DFT results

| Crystal | Symmetry | Case | measured | Functional | Remark | Result |
|---|---|---|---|---|---|---|
| Mg2TaPt3 | P4/mmm | - | - | PET-MAD-S 1.6 (machine-learned potential) | - | formation energy -0.83 eV/atom |
| LuScMn2Ru2Si4 | C222 | - | - | MACE-MPA-0 (machine-learned potential) | - | volume 15.7 Å³/atom |
| YGaSiGe | P4/mmm | 2 + 2 superlattice | - | TM | - | density of states within about 0.4 eV of the Fermi level 0.416 states/eV per atom |
| HgCdTe2 | P3m1 | 2 + 2 superlattice | - | r²SCAN | - | volume 35.4 Å³/atom |
| wolframite-type WMgO4 | P2/c | - | - | GGA-PBEsol | - | electron effective mass 2.18 m_e |
| KLuF4 | P4/mmm | - | - | SevenNet-l3i5 (machine-learned potential) | - | volume 14.9 Å³/atom |
| InAlAg2La | P4/mmm | 2 + 2 superlattice | - | r²SCAN | - | volume 23.1 Å³/atom |
| Au2Cu | Cmcm | - | - | GGA-PBEsol | - | calculated band gap 0.00 eV |
| SrNiPdGaSi | P4/nmm | 1 + 1 superlattice | - | HSE06 | - | calculated band gap 0.00 eV |
| AlInPSb | P-4m2 | - | - | r²SCAN | - | volume 27.3 Å³/atom |
| CuIr2Zr | P4/mmm | - | - | GGA-PBEsol | - | volume 14.8 Å³/atom |
| delafossite AgInO2 | R-3m | - | band gap 1.92 eV (α, delafossite) | HSE06 | - | calculated band gap 1.64 eV |
| Al2Pd4CaSr | P21/m | 2 + 2 superlattice | - | BEEF-vdW | - | density of states within about 0.4 eV of the Fermi level 0.393 states/eV per atom |
| L12 Pt3Ga | Pm-3m | - | formation enthalpy -165 kJ/mol, or -0.428 eV/atom (powder, direct synthesis calorimetry at 1373 K) | RPA@r²SCAN | - | formation energy -0.48 eV/atom |
| Ir2NiSi2 | P-3m1 | - | - | HSE06 | - | density of states within about 0.4 eV of the Fermi level 0.379 states/eV per atom |
| D03-ordered AlFe3 | - | - | formation enthalpy -78 kJ/mol (assessed experimental data) | AM05 | doubtful: it includes the strain energy of another functional's geometry | formation energy -0.19 eV/atom |
| NiPt3Fe2 | P4/mmm | - | - | GGA-PBEsol | - | magnetic moment 1.22 μB/atom |
| VGa2PO8 | P-4 | 1 + 1 superlattice | - | SCAN | doubtful | hole mass (harmonic mean over directions) 6.781 m_e |
| hexagonal FeGe | P6/mmm | - | - | GGA-PBEsol | - | formation energy -0.20 eV/atom |
| delafossite ScAgO2 | - | - | - | r²SCAN | - | formation energy -2.51 eV/atom |
| CsRbMgCdSb2 | Pmm2 | 1 + 1 superlattice | - | HSEsol | - | volume 34.3 Å³/atom |
| Sr2Fe2Bi2N | C2/m | - | - | HSE06 | not the ground state; doubtful: the cells may be in different spin or electronic states, so their differences needn't come from the stated change | density of states within about 0.4 eV of the Fermi level 0.285 states/eV per atom |
| Y4O | C2/c | - | - | r²SCAN | - | density of states within about 0.4 eV of the Fermi level 1.226 states/eV per atom |
| NbTaS4 | P3m1 | 2 + 2 superlattice | - | rVV10 | - | bulk modulus 52 GPa |
| PbSe2 | I4/mcm | - | - | r²SCAN | - | volume 27.3 Å³/atom |
| Co2InS2 | I4/mmm | - | - | SevenNet-0 (machine-learned potential) | - | volume 17.9 Å³/atom |
| LaCoInGaBi | Pmmm | 1 + 1 superlattice | - | GGA-PBEsol | - | transverse speed of sound in a polycrystal 1.980 km/s; elastic Debye temperature 230.7 K |
| PdNiCaGeSi | Pma2 | 2 + 2 superlattice | - | MACE-MPA-0 (machine-learned potential) | - | shear modulus (Hill average) 30.87 GPa; Young's modulus (Hill average) 83.40 GPa; Poisson's ratio (Hill average) 0.351; longitudinal speed of sound in a polycrystal 4.779 km/s; transverse speed of sound in a polycrystal 2.291 km/s; elastic Debye temperature 296.7 K |
| AuTaZr2 | P4/mmm | - | - | HSE06 | - | density of states within about 0.4 eV of the Fermi level 0.772 states/eV per atom |
| Hg2CuBSe2S2 | C2 | 1 + 1 superlattice | - | HSE06 | - | median energy of the optical transitions 4.326 eV |
| M-type LuTaO4 | C2/c | - | - | DD-PBE0 | - | calculated band gap 6.30 eV |
| IrPdTi2SiGe | Pm | 1 + 1 superlattice | - | r²SCAN | - | calculated band gap 0.00 eV |